BeCs2K2P2 (space group #166) by r2SCAN+rVV10 => E_form -0.51 eV/atom
Hf2FeRh (space group P4/mmm) by r2SCAN => average volume per atom 16.4 Å³ per atom
ThB2O5 (space group C2/c) by r2SCAN => conduction-band effective mass 12.00 mₑ
Au8YZn2 (space group #12) by r2SCAN => ρλ product along the least favorable axis 21.8 ×10⁻¹⁶ Ω m²
Cs2GdTmS4 (space group P-3m1) by HSE06 (remark: 4f levels left out) => computed energy gap 3.07 eV
DyO2Rb (space group #166) by r2SCAN => E(VB) − E(VB−1) 0.00 eV
Co6ScTi5 (space group #71) by r2SCAN => magnetisation μ_0M 0.33 T, P(E_F) 63 %
Ga2LaSr (space group #11) by r2SCAN => G-modulus 24.5 GPa, Young's modulus 61.0 GPa, Poisson's ratio σ 0.24, density 5.13 g/cm^3, bulk modulus B 39.2 GPa, A^U 0.45
Cl5CsNaY (space group #15) by r2SCAN+rVV10 shifted to the HSE06 gap => zero-frequency electronic refractive index 1.62, clamped-ion dielectric permittivity ε(∞) 2.63, refractive index at a wavelength of 589 nm 1.64, optical birefringence (λ → ∞) 0.020, birefringence at 589 nm 0.022, ν_d 43
Ag2MgSiTe4 (space group #121) by r2SCAN+rVV10 => effective mass of holes in the a–b plane 0.62 mₑ, effective mass of holes in the c direction 0.58 mₑ
LiLaCe2N4 (space group Cmcm) by r2SCAN shifted to the HSE06 gap => RI at 589 nm (along a) 3.46, refractive index n_b at 589 nm 3.42, refractive index along the c axis at 589 nm 3.24
Pt12Sn3V (space group #123) by r2SCAN => DOS at the Fermi level (SOC included) 0.43 per eV per atom
La6SbAs2P3 (space group C2/m) by r2SCAN+rVV10 => stiffness matrix element C11 157 GPa, stiffness matrix element C12 27.3 GPa, stiffness matrix element C13 30.3 GPa, stiffness matrix element C22 125 GPa, stiffness matrix element C23 61.1 GPa, stiffness matrix element C33 123 GPa
Ba4CaMn2MoO12 (space group #160) by r2SCAN+U => Pugh's ratio B/G 3.58, v_l 4.93 km/s, shear-wave speed c_s 2.22 km/s, mean sound velocity v_m 2.51 km/s, Debye temperature θ_D 307 K, lower limit of lattice thermal conductivity 0.88 W/(m K)
BClMg2N2 (space group #61) by r2SCAN => G-modulus 33.3 GPa, Young's modulus 87.4 GPa, Poisson's ratio σ 0.31, density 2.39 g/cm^3, bulk modulus B 75.5 GPa, A^U 0.54; vs experiment: BClMg2N2 (orthorhombic): density 2.385 g/cm³ (powder, X-ray density)
SZnZr3 (space group #63) by r2SCAN (remark: metallic, and in good metals electrons carry most of the heat) => Pugh's ratio B/G 3.00, v_l 5.29 km/s, shear-wave speed c_s 2.54 km/s, mean sound velocity v_m 2.86 km/s, Debye temperature θ_D 315 K, lower limit of lattice thermal conductivity 0.79 W/(m K)
Heusler ScNi2Sn (space group Fm-3m), 119Sn Mössbauer spectrum by r2SCAN => Sn isomer shift relative to CaSnO3 or SnO2 1.29 mm/s, Sn quadrupole splitting 0.00 mm/s
molybdenum trioxide (space group #173) by r2SCAN => average volume per atom 12.2 Å³ per atom; vs experiment: MoO3 (Pnma): volume 12.69 Å³/atom (diffraction)
C12H12BiI3N2 (space group #2) by r2SCAN + SOC => energy separation of the spin-split valence bands 0.00 meV, linear-in-k valence-band spin-splitting parameter 0.00 eV Å, spin splitting of the conduction band 0.00 meV, coefficient α of the linear-in-k spin splitting in the conduction band 0.00 eV Å
Co5Fe3 (space group #69) by r2SCAN => D(E_F) 0.58 per eV per atom
dioxygen monofluoride (space group #8) by r2SCAN+rVV10 => conduction-band effective mass 2.10 mₑ
Ag4Au3Pt2 (space group #2) by r2SCAN => Pt-5d N(E_F) per eV per Pt atom 0.38, Ag-4d N(E_F) per eV per Ag atom 0.055, Au-5d N(E_F) per eV per Au atom 0.094
Ge2MgRu (space group #63) by r2SCAN => E_form -0.27 eV/atom
GaRh5V2 (space group #55) by r2SCAN => D(E_F) 0.80 per eV per atom